Computed values

At the r²SCAN+D3(BJ) level, CsKF2 in P4/mmm (remark: doubtful) shows a hole eff. mass (directional harmonic avg.) of 1.548 m_e.

At the MACE-MPA-0 (machine-learned potential) level, Fe2Co3Ni3 in Pmc21 (+5.4% shear strain between [001] and [010]) shows an E(ε) − E(0) of 5.188 meV atom⁻¹ and a σ_shear of 2.811 GPa.

According to PET-MAD-S 1.6+D3(BJ) (machine-learned potential), KGe3P3 in Pmc21, orthorhombic ((001) plane strained biaxially by -1.2%) has a volume of 24.4 Å³/atom.

According to rigid-ion Morse (force field), GeSi3O8 in Cmmm (+1.6% biaxial strain in the (001) plane, other dimensions held) has an E(ε) − E(0) of 7.685 meV atom⁻¹ and a mean biaxial stress (tension positive) of 8.420 GPa.

At the r²SCAN level, spinel cadmium aluminum selenide (using the CdCr2Se4 cell parameters) shows a Poisson's ratio (Voigt–Reuss–Hill average) of 0.330, a v_L (polycrystal) of 4.772 km s⁻¹, an isotropic aggregate V_S of 2.403 km s⁻¹ and a Debye temperature (elastic) of 283.8 K.

According to GGA-PBE, a 2D form of SbAsSe2Te (remark: doubtful) has an electron affinity (EA) of 4.85 eV.

At the GGA-PBEsol level, CaTiAsBr in Pmm2, orthorhombic (using the CaTiAsI cell parameters) shows a calculated E_gap of 0.00 eV.

At the GGA-PBEsol level, CoNi3Cu2Sn2 in Pm, monoclinic ((010) plane strained biaxially by +1.6%) shows an electronic density of states near the Fermi level (within about 0.2 eV) of 0.730 states/eV per atom, a spin polarization P close to the Fermi level of -14.14 %, an E(ε) − E(0) of 5.021 meV atom⁻¹ and a mean biaxial stress (tension positive) of 3.855 GPa.

According to PET-OMat-S (machine-learned potential), Ga4N in Pm-3m, cubic (using the Ni4N cell parameters) (remark: without LO-TO splitting) has an ω_max(Γ) of 736 cm-1.

According to GGA-PBEsol, rhombohedral BiFeO3 in R3c (at 7.5 GPa) has a total magnetic moment per atom of 0.00 μB per atom. Experiment gives BiFeO3 (perovskite) a saturation moment per atom of 0.01 μB (in a saturating field, 5 K, weak ferromagnetism of canted antiferromagnet, epitaxial film, SQUID magnetometry).

According to PBE+D3(BJ), CuPt-ordered GaAlAs2 in R3m, rhombohedral (uniaxial strain ε = -3% along [1-100]) has an E(ε) − E(0) of 7.082 meV atom⁻¹ and a σ (uniaxial, tension positive) of -3.272 GPa.

According to GGA-PBEsol, In2Al2S5O in C2, monoclinic (uniaxial strain ε = -1% along [100]) has a longest center-to-vertex distance in the Al coordination polyhedron of 2.049 Å and a ⟨ε_⊥⟩ of 0.330 %.

According to HSE06@PBE, baddeleyite (zirconia) has a calculated minimum direct energy gap of 5.638 eV. In the lab, it shows a smallest direct gap of 5.3 eV (monoclinic, electron energy loss spectroscopy).

At the PET-MAD-S 1.6 (machine-learned potential) level, Zr2N2O in P21/m, monoclinic ((001) plane strained biaxially by +3%) shows a lowest q = 0 optical phonon frequency ν_opt (minus sign if imaginary) of -73.91 cm-1.

According to r²SCAN, Na3LiZn2S4 in Imm2, orthorhombic (uniaxial strain ε = +0.8% along [100]) has a longest center-to-vertex distance in the Li coordination polyhedron of 2.341 Å.

According to PET-OMat-S (machine-learned potential), famatinite-type Ga3AlAs4 has a volume of 23.8 Å³/atom.